Calculated properties

At the PBEsol level, the Ni-Cu-Al compound NiCu3Al6 in P3m1 shows a K0 of 122 GPa.

At the rVV10 level, Hf3Zr2SSe9 in Cm shows a K0 of 36 GPa.

At the PBEsol level, MgRuO4 in P2/c shows a K0 of 143 GPa.

At the rVV10 level, HfTe3 (hafnium tritelluride) in P2_1/m shows a K0 of 37 GPa. Experiment gives it a bulk modulus of 45.3 GPa (295 K, high-pressure synchrotron powder diffraction).